Calculated properties

Calculations on cubic Ba2MoReO6 (#225) with r2SCAN+U yield a volume per atom of 14 Å3/atom.
With r2SCAN+rVV10, we obtain for tetragonal Ta5Hg (#123) (NSP calculation) a volume per atom of 18 Å3/atom.
Calculations on triclinic CuSeO4·H2O (#2) with r2SCAN+rVV10 yield a volume per atom of 10 Å3/atom. As measured, it has a volume of 10.67 Å³/atom (diffraction).
Calculations on Cs5I4Br (P4/mmm) with r2SCAN+rVV10 yield a volume per atom of 45 Å3/atom.
Calculations on cubic BaPtP (#198) with PBE yield a volume per atom of 24 Å3/atom.
Calculations on monoclinic ZnRh2Te4 (#12) (NSP calculation) with r²SCAN yield a volume per atom of 23 Å3/atom.
Calculations on PbZrO4 (P2/c) with r²SCAN yield a volume per atom of 13 Å3/atom.
With r²SCAN, we obtain for monoclinic Ir2B3 (#8) (NSP calculation) a volume per atom of 10 Å3/atom.